{"formula": "WSnS2Te2", "sg": "#44", "case": "+0.5% (100) biaxial strain", "xc": "GGA-PBEsol", "longest distance from Sn to its first shell of neighbours [Å]": 3.099, "strain normal to the (100) plane [%]": -0.175}
{"formula": "lithium manganese(III) oxide (LiMnO2)", "sg": "#2", "xc": "SCAN", "net magnetic moment [μB/atom]": 0.00}
{"formula": "CuSn3O4", "sg": "#99", "case": "+3% (001) biaxial strain", "xc": "r²SCAN+rVV10", "density of states within about 0.2 eV of the Fermi level [states/eV per atom]": 0.226}
{"formula": "scandium aluminate (ScAlO3)", "sg": "#155", "case": "at p = 2 GPa", "experimental value": "ScAlO3 (Pnma) at ambient pressure: volume 9.30 Å³/atom (293 K, diffraction)", "xc": "MACE-MPA-0 (machine-learned potential)", "volume [Å³/atom]": 10.2}
{"formula": "TaSiC2", "sg": "#186", "xc": "r²SCAN", "formation energy [eV/atom]": -0.01}
{"formula": "MoReS4", "sg": "#12", "case": "under uniaxial strain of -2% in the [001] direction", "xc": "r²SCAN+D3(BJ)", "lattice constant a [Å]": 25.16, "lattice constant b [Å]": 3.168, "lattice constant c [Å]": 5.399, "density [g/cm³]": 6.484, "mean distance to the nearest neighbour [Å]": 2.378, "shortest distance from S to its first shell of neighbours [Å]": 2.355}
{"formula": "B2 RuAl", "sg": "Pm-3m", "case": "-1.5% biaxial strain in the (111) plane", "experimental value": "unstrained RuAl (Pm-3m): band gap 0 eV (metallic, no gap)", "xc": "WC+SOC", "theoretical band gap [eV]": 0.00}
{"formula": "cubic barium titanium oxide", "experimental value": "volume 12.87 Å³/atom (diffraction)", "xc": "CHGNet 0.3.0 (machine-learned potential)", "volume [Å³/atom]": 13.2}
{"formula": "cubic rubidium zinc fluoride", "case": "+1% (110) biaxial strain", "xc": "HSE06@PBE", "theoretical band gap [eV]": 6.25}
{"formula": "stannic oxide (SnO2)", "sg": "#154", "experimental value": "SnO2 (P42/mnm): band gap 3.6 eV (300 K, optical)", "xc": "HSE06@PBE", "theoretical band gap [eV]": 3.45}
{"formula": "TaZrN2", "sg": "#187", "case": "in the unit cell of HfZrN2", "xc": "LAK", "remark": "doubtful", "mean Fermi velocity [10⁵ m/s]": 4.439}
{"formula": "SiGe", "sg": "P3m1", "case": "+0.75% uniaxial strain along [0001]", "experimental value": "Si0.5Ge0.5 (diamond-type random alloy, Fd-3m): highest zone-centre phonon 490 cm⁻¹ (film, 300 K, Raman scattering)", "xc": "PET-OMat-S (machine-learned potential)", "remark": "without LO-TO splitting", "highest zone-center phonon frequency [cm-1]": 465}